Computed values

1. triclinic Cd3S5Se3Zn5 (P1, #1), neutral S antisite on the Se site (next to 3 Cd and 1 Zn), 32-atom cell: HSE12s theoretical largest spacing between adjacent energy levels near the Fermi level 2.407 eV, theoretical ε(lowest unoccupied) − ε(highest occupied) 2.407 eV
2. InBP2 (P3m1), (11-20) surface, 9.0 Å film: rMS-RPBEl (remark: doubtful: it includes the strain energy of another functional's geometry) specific surface energy -0.32 J/m²
3. tetragonal AgCo3Cu3 (I4mm, #107), Mn substitutional on Cu (next to 4 Co and 8 Cu), 1 in 15: optB88-vdW DOS within ~0.4 eV of EF 0.811 states/eV per atom, spin polarisation in the vicinity of the Fermi level -56.89 %, cell spin magnetic moment 27.28 Bohr magnetons, maximum spin magnetic moment on a single atom 3.261 Bohr magnetons
4. monoclinic AlGa2P3(100) surface (C2, #5), 5.8 Å film: HSE06@PBE theoretical smallest valence-to-conduction band gap at the same k-point 1.210 eV
5. tetragonal Al3NiPt2 (P-4m2, #115), Ga substitutional on Pt, 1 in 8: BEEF-vdW (remark: doubtful: it includes the strain energy of another functional's geometry) ΔE_sub 1.86 eV
6. rhombohedral Br2CY2 (R-3m, #166): rVV10 cell volume per atom 24.0 Å³/atom
7. trigonal CsF6HgLi(11-20) surface (P312, #149), 5.5 Å film: DFT-r2SCAN (remark: doubtful: the cells may differ in a second way, such as a distortion that only some of them made, so their differences needn't come from the stated change) theoretical smallest valence-to-conduction band gap at the same k-point 0.765 eV
8. cubic S4SnZn3 (P-43m, #215): N12 cell volume per atom 22.3 Å³/atom
9. Au4Al (I4/m), (100) surface, 10.8 Å film: DFT-PBEsol work function φ 5.10 eV
10. tetragonal In6Pd4Sr(100) surface (I-42m, #121), 10.5 Å film: r²SCAN+D3(BJ)-ATM theoretical bandgap 0.00 eV
11. tetragonal Ag3AlAu4 (P4/mmm, #123), neutral Ag antisite on the Au site (13-fold site), 32-atom cell, from the pure elements: r²SCAN+D3(BJ) (remark: doubtful: it includes the strain energy of another functional's geometry) formation energy E_f 0.33 eV
12. monoclinic InO4Ta(001) surface (C2/m, #12), 6.6 Å film: DFT-HSE06 electron affinity (EA) 5.45 eV
13. tetragonal AlCa6Zn (I4/mmm, #139): PET-OMat-S (machine-learned potential) cell volume per atom 33.8 Å³/atom
14. monoclinic Cu4Ni3(001) surface (C2/m, #12), 10.4 Å film: DFT-r2SCAN mean nearest-neighbour (NN) spacing 2.384 angstrom, height difference between the highest and lowest nuclei in the film 9.752 angstrom, smallest interatomic separation 2.342 angstrom
15. orthorhombic Al2BaO4 (Ama2, #40): DFT-r2SCAN cell volume per atom 14.8 Å³/atom [experiment: Al2BaO4 (P6322): volume = 14.88 Å³/atom (diffraction)]
16. orthorhombic In5TaTi6 (Cmmm, #65), Sn substitutional on In (site 1 of 3), 20% Sn: DFT-r2SCAN lattice parameter a 4.221 angstrom, unit-cell parameter b 12.90 angstrom, c 8.290 angstrom, average distance from the impurity site to the 12 nearest atoms 3.023 angstrom, relative change in volume per atom 0.503 %
17. tetragonal IrRh2Ti3 (P4/mmm, #123), Mn substitutional on Ti (next to 4 Ir, 4 Rh and 4 Ti), 1 in 12: DFT-r2SCAN lattice parameter a 2.941 angstrom, c 10.21 angstrom, average distance from the impurity site to the 12 nearest atoms 2.765 angstrom, relative change in volume per atom -0.309 %
18. tetragonal AgTe8V4 (I-4m2, #119), neutral Ag antisite on the Te site (4-fold site), 26-atom cell: DFT-r2SCAN DOS within ~0.4 eV of EF 0.511 states/eV per atom, spin polarisation in the vicinity of the Fermi level 41.68 %, cell spin magnetic moment 13.12 Bohr magnetons, maximum spin magnetic moment on a single atom 1.996 Bohr magnetons
19. orthorhombic Co7Ni5Pd4 (Pmm2, #25), Ir substitutional on Co (site 5 of 7), 7.14% Ir: DFT-r2SCAN DOS within ~0.4 eV of EF 0.996 states/eV per atom, spin polarisation in the vicinity of the Fermi level -71.26 %, cell spin magnetic moment 36.74 Bohr magnetons, maximum spin magnetic moment on a single atom 2.139 Bohr magnetons
20. tetragonal AlMoSb(100) surface (I4mm, #107), 6.9 Å film: DFT-r2SCAN work function φ 4.35 eV
21. orthorhombic Hf2NTi2 (Cmmm, #65): DFT-HSE06 (remark: doubtful: it includes the strain energy of another functional's geometry) formation energy referenced to the Cmmm phases of Ti4N and Hf4N 22.87 meV per atom
22. LaRh2GaGe (I4mm), Cu substituting for Ga, 1 in 5: BLYP DOS within ~0.4 eV of EF 0.544 states/eV per atom
23. triclinic Mg11NiSr (P-1, #2), neutral Mg vacancy (next to 10 Mg), 26-atom cell: DFT (LDA) DOS within ~0.4 eV of EF 0.544 states/eV per atom
24. OsTe2 (Pnnm): DFT-HSE06 theoretical smallest valence-to-conduction band gap at the same k-point 1.613 eV